DFT results

We ran MACE-MPA-0 (machine-learned potential) on hexagonal Ga2IrTi6 (P-62m) and found that its polycrystalline shear modulus in the Voigt-Reuss-Hill approximation is 41.85 GPa, its modulus of elasticity (Hill average) is 113.3 GPa, its C11 is 186.4 GPa, its C12 is 100.4 GPa, its C13 is 114.6 GPa and its C33 is 137.6 GPa.

When orthorhombic Al5Pt3Ti (Imm2) (+1% [100] uniaxial strain) is calculated with PET-OMAD-S (machine-learned potential), the V/N is 17 Å³ per atom.

When monoclinic copper dibromide (C2/m) is calculated with LDA, the near-Fermi-level density of states (DOS, window half-width ≈ 0.2 eV) is 0.664 states/eV per atom and the mean carrier speed at the Fermi energy is 3.525 10⁵ m/s.

We ran r²SCAN on monoclinic Ag2Au3LiMg (C2) and found that its heat of formation is -0.3 eV/atom.

We ran r2SCAN+D3(BJ) on α-O (C2/m) (+1% uniaxial strain along [010]) and found that its V/N is 18 Å³ per atom.

We ran HSE06 on tetragonal F2OPu2S (P-4m2) (P-4m2 chemical order, 33% hetero-pairs) (remark: doubtful) and found that its calculated E_gap is 2.5 eV.

We ran MGGAC on tetragonal Se4Sr2V (I4/mmm) and found that its magnetic moment per atom is 0.1 μ_B/atom.

We ran HSE06+D3 on C6H4BBrO2 (C2/c) (-1.5% biaxial strain in the (001) plane) and found that its V/N is 12 Å³ per atom. Experimentally, unstrained C6H4BBrO2 (C2/c) has a volume of 12.09 Å³/atom (120 K, diffraction).

We ran HSE06 on Ni3Au (I4/mmm) (on the lattice of Ni3Cu) (remark: doubtful: the run may have ended in a false, metastable or unconverged electronic or spin state) and found that its near-Fermi-level density of states (DOS, window half-width ≈ 0.2 eV) is 0.345 states/eV per atom, its spin polarization ratio near the Fermi energy is -44.49 % and its maximum site-projected spin moment is 0.915 μB.

We ran optB88-vdW on monoclinic digallium tetraiodide (Cm) (remark: doubtful) and found that its reciprocal of the direction-averaged inverse hole effective mass is 1.170 m_0.

We ran HSE06 on trigonal Hf4NbS8Te2 (P3m1) (-1% [11-20] uniaxial strain) and found that its calculated E_gap is 0.0 eV.

When hexagonal Co4CuNi (P-6) is calculated with PBEsol, the min. optical phonon freq. at Γ (imag. as negative) is 152.3 1/cm.

We ran r2SCAN-L on orthorhombic copper cadmium germanium sulfide (Pmn2_1) (P = 12 GPa) and found that its optical absorption threshold at 10 per micron is 2.565 eV, its reflectivity at 589 nm is 26.79 %, its real part of the complex refractive index at 589 nm is 3.132, its absorption index k at 589 nm is 0.197, its real part of the complex refractive index at 193 nm is 2.346 and its absorption index k at 193 nm is 1.798.

We ran PBEsol+DMFT on tetragonal AuFe (P4/mmm) and found that its maximum dynamically screened moment of a d shell in the paramagnetic state is 2.708 μB and its instantaneous d-shell moment (maximum over sites) is 2.834 μB.

When NaLaZr2O6 (C2/c) is calculated with HSE06, the crystallographic density D_x is 4.296 g cm⁻³, the mean nearest-neighbour distance is 2.038 Å, the length of lattice vector a is 9.980 Å, the length of lattice vector b is 11.15 Å, the c is 6.788 Å and the β (conventional cell) is 115.6 deg.

When tetragonal MoTa7 (I4/mmm) is calculated with PBEsol+DMFT, the maximum dynamically screened moment of a d shell in the paramagnetic state is 0.131 μB, the instantaneous d-shell moment (maximum over sites) is 1.738 μB and the quasiparticle mass enhancement is 1.012.

We ran PET-OMat-S (machine-learned potential) on orthorhombic Ag2IrMo2Pt3 (Pmm2) (-2% [001] uniaxial strain) and found that its total energy per atom referenced to zero strain is 4.785 meV per atom and its applied uniaxial stress (σ > 0 for tension) is -4.390 GPa.

We ran PBEsol on wolframite-type magnesium wolframate (P2/c) and found that its calculated E_gap is 3.3 eV. Experiment gives it an optical gap of 4.17 eV (at an unstated temperature, by ultraviolet–visible spectroscopy, on a sample made by solid-state reaction).

When hexagonal P3Ti7 (P6_3mc) (using the Sc7P3 cell parameters) is calculated with HSEsol, the near-Fermi-level density of states (DOS, window half-width ≈ 0.4 eV) is 0.868 states/eV per atom.

When BaCa2Sn4 (Immm) is calculated with PBEsol, the θ_D^el is 198.7 K.

When tetragonal carbon bisulfide (P4_2/mnm) (P = 1 GPa) is calculated with HISS, the calculated direct gap E_g,dir is 3.867 eV.

We ran PET-MAD-S 1.6 (machine-learned potential) on monoclinic AuCdKTe2 (P2/c) (remark: without LO-TO splitting) and found that its top zone-centre optical mode is 191 1/cm.

We ran MN15-L on tetragonal MnSnTe4Tl2 (I-42m) and found that its maximum site-projected spin moment is 4.611 μB.

When tetragonal Co3Pd2 (P4/mmm) (using the Co3Ni2 cell parameters) is calculated with BEEF-vdW, the near-Fermi-level density of states (DOS, window half-width ≈ 0.2 eV) is 0.953 states/eV per atom, the spin polarization ratio near the Fermi energy is -68.78 % and the maximum site-projected spin moment is 1.773 μB.

When monoclinic Cd2Pb4SSe4Te (C2) is calculated with HSE06, the calculated E_gap is 0.8 eV.

When monoclinic Ca4NiPd3Zn2 (C2) is calculated with r²SCAN, the heat of formation is -0.6 eV/atom.

When monoclinic Ag2IrMn3 (Pm) is calculated with HSE06 (remark: doubtful), the V/N is 16 Å³ per atom.

We ran PBEsol on cubic Pt4SnSr (F-43m) and found that its ν_H is 0.426 and its polycrystalline longitudinal sound velocity is 3.604 km s⁻¹.

When Pd8Ga6SnGe (R3) (-0.5% biaxial strain in the (0001) plane) is calculated with PBEsol, the near-Fermi-level density of states (DOS, window half-width ≈ 0.4 eV) is 0.215 states/eV per atom, the total energy per atom referenced to zero strain is 0.587 meV per atom and the average in-plane stress (tensile positive) is -1.068 GPa.

We ran HSE06 on tetragonal IrMn (P4/mmm) and found that its magnetic moment per atom is 0.2 μ_B/atom.

We ran HSE06 on tetragonal ordered Mg0.5Zn0.5O (I-42d) (under biaxial strain of +1.5% in the (001) plane, other dimensions fixed) and found that its calculated E_gap is 3.6 eV. Measurements on Mg0.5Zn0.5O (alloy) find a band gap of 4.5 eV (film).

We ran PBEsol+U on rhombohedral Al3CrO8Zn2 (R-3m) and found that its magnetic moment per atom is 0.2 μ_B/atom.